Calculated properties

Q: What does r2SCAN give for Li7Co8AuC32O32 in R3m?
A: The density is 1.95 g/cm³ and the cohesive energy is 5.63 eV/atom.

Task: estimate the the study of doping limits (r2SCAN+rVV10, against HSE06's band edges) result for KLa2AgTe4 in P2/m, monoclinic.
Answer: p-type doping limit above the valence-band top 0.80 eV, n-type doping limit below the conduction-band bottom 0.49 eV and lower doping limit 0.49 eV

Task: estimate the r2SCAN result for Sc4GaN3 in P6_3/mmc, hexagonal.
Answer: density 4.47 g/cm³, energy above competing phases 23 meV/atom, cohesive energy 5.95 eV/atom and states at Fermi level 0.23 per eV per atom

Task: estimate the r2SCAN result for La2Lu3YMoSb2 in Pmm2.
Answer: shear modulus 25 GPa and Young's modulus 65 GPa

Task: estimate the r2SCAN+U result for Ni5Ta3O12 in Cc, monoclinic.
Answer: volume 10.7 Å³ per atom

Task: estimate the r2SCAN result for Ca8Au3Si12 in Cmmm.
Answer: computed band gap 0.00 eV

Task: estimate the r2SCAN+U+rVV10 result for α-sodium ferrite in R-3m, rhombohedral.
Answer: largest atomic moment 4.02 μB, magnetisation 0.00 T and lead of parallel spins over the best other order -1 meV per magnetic atom
When it is measured, the saturation moment per atom is 1.25 μB (in a saturating field, pulsed-field magnetization to 25 T). When NaFeO2 (β, Pna21) is measured, the ordered moment is 4.2 μB (for Fe, 290 K).

Task: estimate the r2SCAN result for BaGd6Sc7O13F in R3, rhombohedral.
Answer: volume 18.1 Å³ per atom

Q: What does r2SCAN+U+rVV10 give for the Y2CuO4(100) surface in Cmce, orthorhombic?
A: The surface energy is 1.68 J/m².

Q: What does r2SCAN give for La4AlBiTe2 in P4/mmm, tetragonal?
A: The density is 6.25 g/cm³, the energy above competing phases is 63 meV/atom, the cohesive energy is 4.58 eV/atom and the states at Fermi level is 0.45 per eV per atom.

Task: estimate the r2SCAN result for the Ba4SbI5(100) surface in C2/m, monoclinic.
Answer: ionization potential 4.23 eV

Task: estimate the r2SCAN+rVV10 result for Cd9Te7Se2 in P-4m2, tetragonal.
Answer: bulk modulus 42 GPa